At the r²SCAN+rVV10 level, Ga2Te2S (No. 9) shows an incompressibility of 32 GPa.
At the DFT (PBE) level, a (11-20)-oriented surface of RhCo (No. 166) (7.8 Å film) shows a vacuum work function of 4.0 eV.
At the DFT (PBEsol) level, Nb (remark: doubtful) shows a DOS near E_F (about ±0.4 eV) of 1.398 states/eV per atom.
According to WC, the (001) surface of Al (Fm-3m) (4.0 Å film) (remark: doubtful: it includes the strain energy of another functional's geometry) has a surface energy of 1.1 J m-2. Experimentally, Al (Fm-3m) has a mean surface energy of 1.14 J/m² (at 23-32% of melting temperature, possibly oxidized surface, void annealing).
According to DFT (PBE), KNa2AuO2 (No. 58) has a cell volume per atom of 19 Å3/atom. As measured, it has a volume of 18.71 Å³/atom (diffraction).
According to MACE-MPA-0 (machine-learned potential), CsRbSnBr6 (No. 216) has a heat of formation of -1.4 eV atom⁻¹.
According to DFT (LDA), the (110) surface of Mo (Im-3m) (11.2 Å film) has a vacuum work function of 4.4 eV. Measurements on the (110) surface of Mo (Im-3m) find a work function of 4.95 eV ((110) face).
According to PET-OMat-S (machine-learned potential), In3PSb2 (Imm2) has a Debye temperature from elastic constants of 213.5 K.
At the PBE0@PBE level, rutile SnO2 shows a theoretical direct band gap of 3.502 eV. In experiments on SnO2 (P42/mnm), the band gap is 3.5 eV (n-type electrode).
At the DFT (PBEsol) level, a phosphorus dopant on a selenium site (PSe) (site 2 of 5) in Na2Ge2Se5 (No. 63) (1 in 20) (remark: doubtful) shows a ΔE_sub of 2.2 eV.
At the DFT (PBE) level, a (010)-oriented surface of ordered Sb2Te1.5Se1.5 (No. 8) (4.1 Å film) (remark: doubtful: it includes the strain energy of another functional's geometry) shows a surface energy of 0.1 J m-2.
According to DFT (PBEsol), ordered Cd0.25Hg0.25Zn0.5S (No. 8) (remark: without LO-TO splitting) has a highest optical phonon frequency at Γ of 327 cm-1.
According to DFT (PBEsol), a neutral O vacancy in SrSnMoO6 (P312) (27-atom cell) has an average nearest-neighbor outward relaxation at the defect site of 0.258 Å and a displacement d_max of the most displaced host atom of 0.286 Å.
According to DFT (PBEsol), Sr2CuO3 (No. 71) has a DOS near E_F (about ±0.2 eV) of 0.123 states/eV per atom.
According to r²SCAN+rVV10, the (100) surface of PdNiInSb (Pmn21) (7.3 Å film) has a vacuum work function of 4.6 eV.
According to DFT (LDA), a sheet of ordered MoTe0.5S1.5 (No. 8) (1 layer) (remark: doubtful) has an IP of 5.1 eV.